DFT results

We ran GW (G0W0 from r2SCAN) on SrGaPO in P3m1, #156 (fixed BaGaPO cell) and found that its calculated band gap is 2.60 eV.

When Sr<sub>2</sub>Ir<sub>3</sub>Cu in R-3m, #166 is calculated with PET-OMat-S (machine-learned potential), the E<sub>f</sub> is -0.21 eV atom⁻¹.

We ran r2SCAN on Mg5S3Se2 in Cm (-2.4% biaxial strain in the (001) plane) and found that its maximum first-shell Mg–neighbour separation r<sub>max</sub> is 2.558 Å and its strain perpendicular to the (001) plane is 2.801 %.

We ran PBEsol on Al4NPAs2 in P-42m (+2% biaxial strain in the (001) plane, other dimensions held) and found that its DOS near E<sub>F</sub> (about ±0.2 eV) is 0.043 states/eV per atom, its elastic strain energy is 9.358 meV/atom and its average in-plane normal stress (+ tensile, − compressive) is 3.923 GPa.

We ran PET-OMat-S (machine-learned potential) on MnNi<sub>5</sub> in P-6m2, #187 and found that its min. optical phonon freq. at Γ (imag. as negative) is 66.91 cm⁻¹.

We ran rMS-RPBEl on Mo2RuNi in P4/mmm and found that its DOS near E<sub>F</sub> (about ±0.2 eV) is 0.591 states/eV per atom and its mean magnitude of the group velocity on the Fermi surface is 5.196 10⁵ m/s.

When ordered Ba<sub>0.5</sub>Sr<sub>0.5</sub>AgZn in P-3m1, #164 is calculated with PET-OMAD-S (machine-learned potential), the E<sub>f</sub> is -0.23 eV atom⁻¹.

We ran PBEsol on SrH<sub>2</sub>PbO<sub>2</sub>Br<sub>2</sub> in Cm, #8 and found that its Debye temperature from elastic wave velocities is 190.2 K.

When black orthorhombic CsPbI<sub>3</sub> (biaxial ε<sub>∥</sub> = -0.5%, (001) plane) is calculated with MACE-MPA-0 (machine-learned potential), the elastic strain energy is 0.128 meV/atom and the average in-plane normal stress (+ tensile, − compressive) is -0.084 GPa.

We ran r2SCAN on elpasolite Cs<sub>2</sub>AgBiCl<sub>6</sub> and found that its min. optical phonon freq. at Γ (imag. as negative) is 14.68 cm⁻¹.

When BeCdZn<sub>2</sub>S<sub>4</sub> in R3m, #160 (biaxial ε<sub>∥</sub> = -3%, (0001) plane) is calculated with PBEsol, the elastic strain energy is 15.38 meV/atom and the average in-plane normal stress (+ tensile, − compressive) is -4.432 GPa.

We ran optB88-vdW on HfSn2S5Se in Cm (-4.5% uniaxial strain along [001]) and found that its calculated direct band gap is 0.399 eV.

We ran PBEsol on ordered Hg<sub>0.2</sub>Zn<sub>0.8</sub>S<sub>0.2</sub>Te<sub>0.8</sub> in R3m, #160 (+1% [1-100] uniaxial strain) and found that its calculated band gap is 0.00 eV.

When LaY<sub>2</sub>Al<sub>9</sub> in R-3m, #166 is calculated with PBEsol, the volume per atom is 19.6 Å^3/atom.

When CaLaRh<sub>2</sub> in Fm-3m, #225 is calculated with HSE06, the bulk modulus is 83 GPa.

We ran PBEsol on SrMg<sub>2</sub>N<sub>2</sub> in P-3m1, #164 (+0.75% [1-100] uniaxial strain) and found that its elastic strain energy is 0.357 meV/atom and its applied uniaxial stress (σ > 0 for tension) is 1.246 GPa.

When In<sub>2</sub>B<sub>3</sub>As<sub>3</sub>Sb<sub>2</sub> in Imm2, #44 (16 GPa) is calculated with HSE12s, the volume per atom is 17.7 Å^3/atom.

When HT-lithium cobalt oxide (uniaxially strained by +3.6% along [11̄00], zero transverse strain) is calculated with SCAN0, the calculated band gap is 5.62 eV.

We ran SevenNet-0 (machine-learned potential) on YV2Ge2 in I4/mmm and found that its volume per atom is 17.6 Å^3/atom.

When CdGeAs<sub>2</sub> in P-4m2, #115 is calculated with HSE06, the DOS near E<sub>F</sub> (about ±0.2 eV) is 0.046 states/eV per atom.

When Nb3Te in Pm-3n is calculated with LDA, the E<sub>f</sub> is -0.24 eV atom⁻¹.

We ran LDA on SnTe in R-3m, #166 and found that its volume per atom is 30.9 Å^3/atom. As measured, SnTe (Fm-3m) has a volume of 31.11 Å³/atom (diffraction).

When HfGeO<sub>4</sub> in Cmmm, #65 (10 GPa) is calculated with PBEsol on HSE06 bands with spin–orbit coupling, the electron mobility averaged over all directions at 300 K is 192.0 cm2/V·s.

When Ta4CoSi in I422 (+0.8% uniaxial strain along [110]) is calculated with r2SCAN, the volume per atom is 15.8 Å^3/atom.